Calculated properties

PET-OMAD-S (machine-learned potential) gives Sc6As2PS3 (C2/m) (remark: without LO-TO splitting) a top zone-centre optical mode of 343 cm⁻¹.
LDA gives H2HgNCl (Pmma) (+0.5% uniaxial strain along [010]) (remark: without LO-TO splitting) a top zone-centre optical mode of 3114 cm⁻¹.
rVV10 gives SnGe2Br6 (C2/m) (remark: without LO-TO splitting) a top zone-centre optical mode of 171 cm⁻¹.
PBEsol predicts that V4Cr2N3 (C2) (remark: without LO-TO splitting) has a top zone-centre optical mode of 699 cm⁻¹.
r²SCAN predicts that Pb3Se2Te (P-3m1) (remark: without LO-TO splitting) has a top zone-centre optical mode of 143 cm⁻¹.
PBEsol predicts that ordered Cd0.75Mg0.25S0.75Se0.25 (P3m1) (remark: without LO-TO splitting) has a top zone-centre optical mode of 349 cm⁻¹.
MACE-MPA-0 (machine-learned potential) gives TiRhCu (C2/c) (remark: without LO-TO splitting) a top zone-centre optical mode of 260 cm⁻¹.
PBEsol gives CuPd2Al4 (Cmmm) (remark: without LO-TO splitting) a top zone-centre optical mode of 338 cm⁻¹.
PBEsol gives Ag2SnSTe2 (P3m1) (remark: without LO-TO splitting) a top zone-centre optical mode of 194 cm⁻¹.
SevenNet-l3i5 (machine-learned potential) gives ordered ZnGa1.5Al0.5O4 (R-3m) (remark: without LO-TO splitting) a top zone-centre optical mode of 668 cm⁻¹.
PBEsol predicts that BaHfAs2O8 (C2/m) (at 8 GPa) (remark: without LO-TO splitting) has a top zone-centre optical mode of 931 cm⁻¹.
PBEsol predicts that LaRhTe (F-43m) (remark: without LO-TO splitting) has a top zone-centre optical mode of 157 cm⁻¹.
PET-OMat-S (machine-learned potential) predicts that TiIrGe (P-6m2) (-1.5% uniaxial strain along [0001]) (remark: without LO-TO splitting) has a top zone-centre optical mode of 255 cm⁻¹.
r²SCAN gives LaVO4 (Pban) (remark: without LO-TO splitting) a top zone-centre optical mode of 821 cm⁻¹. In the lab, LaVO4 (monazite, P21/c) shows a highest zone-centre phonon of 881 cm⁻¹ (infrared).
r²SCAN gives LaZr2CoIr (Cmcm) (remark: without LO-TO splitting) a top zone-centre optical mode of 246 cm⁻¹.
PBEsol gives InGaO3 (R3c) (+1.5% biaxial strain in the (0001) plane) (remark: without LO-TO splitting) a top zone-centre optical mode of 612 cm⁻¹.
PBEsol gives ZnPbF6 (R-3) (+2% uniaxial strain along [1-100]) (remark: without LO-TO splitting) a top zone-centre optical mode of 523 cm⁻¹.
PBEsol gives BaLaSc2O6 (Fm-3m) (remark: without LO-TO splitting) a top zone-centre optical mode of 756 cm⁻¹.
HSE06 gives Ti2Cr (Cmcm) (remark: without LO-TO splitting) a top zone-centre optical mode of 325 cm⁻¹.
PBEsol predicts that KLi2Bi (Pmmn) (remark: without LO-TO splitting) has a top zone-centre optical mode of 374 cm⁻¹.
PET-MAD-S 1.6 (machine-learned potential) gives Ga2At3 (I41/amd) (-1.5% biaxial strain in the (110) plane) (remark: without LO-TO splitting) a top zone-centre optical mode of 123 cm⁻¹.
PET-MAD-S 1.6 (machine-learned potential) predicts that Li2TiF6 (P-31m) (remark: without LO-TO splitting) has a top zone-centre optical mode of 591 cm⁻¹.
PBEsol predicts that BaInSiF (P4/nmm) (remark: without LO-TO splitting) has a top zone-centre optical mode of 280 cm⁻¹.
PBEsol gives ordered Ba1.5Sr0.5GeS4 (Pm) (remark: without LO-TO splitting) a top zone-centre optical mode of 403 cm⁻¹.
rVV10 predicts that Hf2SnS3Se3 (P3m1) (remark: without LO-TO splitting) has a top zone-centre optical mode of 325 cm⁻¹.
PBEsol gives PbSn4S5 (R-3m) (remark: without LO-TO splitting) a top zone-centre optical mode of 230 cm⁻¹.
PET-MAD-S 1.6 (machine-learned potential) predicts that VZn (P21/m) (remark: without LO-TO splitting) has a top zone-centre optical mode of 293 cm⁻¹.
PBEsol gives Ga3B2As4Sb (R3m) (remark: without LO-TO splitting) a top zone-centre optical mode of 620 cm⁻¹.
r²SCAN gives SnGeSi (P-3m1) (+5.4% shear strain between [11-20] and [1-100]) (remark: without LO-TO splitting) a top zone-centre optical mode of 429 cm⁻¹.
HISS predicts that wurtzite CdO (remark: without LO-TO splitting) has a top zone-centre optical mode of 480 cm⁻¹. In experiments on CdO (rocksalt, Fm-3m), the highest zone-centre phonon is 262 cm⁻¹ (infrared measurements).
HSE06 predicts that Sc2FeCuCo4C2 (I4/mmm) (at 4 GPa) (remark: without LO-TO splitting) has a top zone-centre optical mode of 758 cm⁻¹.
r²SCAN gives FrK3I4 (Cmmm) (remark: without LO-TO splitting) a top zone-centre optical mode of 118 cm⁻¹.